SrNpBr$_{6}$ in C2/m | HSE | computed E$_{gap}$ 2.90 eV
C$_{2}$H$_{8}$Cl$_{2}$CuN$_{4}$ in C2/c | r2SCAN+rVV10 | mean atomic volume 10.9 Å³ per atom [experimental value: volume = 11.66 Å³/atom (298 K, diffraction)]
La3Al2O7 in I4/mmm | r²SCAN | VLT (10 nm film) 85 % | bandwidth of hyperbolic dispersion 0.42 eV | average interband dielectric loss factor ε″ over the 800–2500 nm band 2.1
SrZn2SnGe in I4mm | r²SCAN | imaginary part of the interband dielectric function at 0.5 eV 15 | imaginary part of the interband dielectric function at 0.75 eV 14 | imaginary part of the interband dielectric function at 1 eV 16 | imaginary part of the interband dielectric function at 1.25 eV 18 | imaginary part of the interband dielectric function at 1.5 eV 22 | imaginary part of the interband dielectric function at 2 eV 24
ScFePt$_{2}$ in P4/mmm | r²SCAN | ρλ along the worst axis 32.3 ×10⁻¹⁶ Ω m²
La$_{4}$SiAs$_{2}$S in P2/m | r2SCAN+rVV10 | d$_{NN}$(La–Si) 3.04 angstrom | d$_{NN}$(La–As) 3.05 angstrom | d$_{NN}$(La–S) 3.05 angstrom
RbBaGaTe$_{3}$ in Cmcm | r2SCAN+rVV10 | E$_{f}$ -1.20 eV atom⁻¹
Ca2Rh3Al9 in Cmcm | r²SCAN | imaginary part of the interband dielectric function at 3 eV 19 | imaginary part of the interband dielectric function at 5 eV 8.2
NaAg(CN)$_{2}$ in C2/c | r²SCAN | average atomic basin volume of sodium from Bader analysis 8.7 Å3 | average atomic basin volume of silver from Bader analysis 25.7 Å3 | average atomic basin volume of carbon from Bader analysis 13.0 Å3 | average atomic basin volume of nitrogen from Bader analysis 21.3 Å3
MnNi4Pt in Cmmm | r²SCAN | average atomic basin volume of manganese from Bader analysis 9.7 Å3 | average atomic basin volume of nickel from Bader analysis 11.0 Å3 | average atomic basin volume of platinum from Bader analysis 17.7 Å3
TaNi12In3 in P4/mmm | r²SCAN | average Ta Bader charge 1.35 e | average Ni Bader charge -0.25 e | average In Bader charge 0.54 e
BaAg(SeO$_{3}$)$_{2}$ in C2/c | r²SCAN | electron effective mass at 21° from c* 4.5 mₑ | electron effective mass along b 10 mₑ | m$_{e}$* at 8° from [10$\bar{1}$] 34 mₑ